DFT results

[r²SCAN] Pb2SeTe, sheet (remark: doubtful): effective mass of electrons = 0.20 m₀
[r²SCAN] orthorhombic Bi4Mg4CaBa (space group No. 67): effective mass of electrons = 0.34 m₀
[GGA-PBEsol] InVO4 (space group Cmcm) (remark: doubtful): effective mass of electrons = 2.00 m₀
[GGA-PBEsol] RbTaP2O8 (space group C2/m), +1.5% uniaxial strain along [001] (remark: doubtful): effective mass of electrons = 1.20 m₀
[r2SCAN+D3(BJ)] triclinic C4H20Cl6Ir2O6 (space group No. 2), -1.6% biaxial strain in the (001) plane (remark: doubtful): effective mass of electrons = 4.08 m₀
[HSE06] Mg4CdZnS6 (space group P2/m): effective mass of electrons = 0.31 m₀
[r²SCAN] orthorhombic Cd2Mg2S2SeTe (space group No. 38): effective mass of electrons = 0.20 m₀
[r²SCAN] tetragonal Bi2O2Se (bismuth oxyselenide) (space group No. 139), +1.5% uniaxial strain along [100] (remark: doubtful: the result may have an error that comes from the set-up or the analysis): effective mass of electrons = 0.18 m₀; vs expt.: unstrained Bi2O2Se (body-centred tetragonal, I4/mmm): electron mass = 0.14 m_e (single crystal, in the basal plane, 10 K, ARPES)
[GGA-PBEsol] KN3 (space group R-3m): effective mass of electrons = 1.09 m₀
[r²SCAN] orthorhombic ScB3N4 (space group No. 38): effective mass of electrons = 0.82 m₀
[LDA] BePb3S4 (space group I-42m) (remark: doubtful: the gap is so narrow that the bands may be inverted): effective mass of electrons = 0.92 m₀
[HSE06] Au2CdSiS2Se2 (space group Fmm2): effective mass of electrons = 0.12 m₀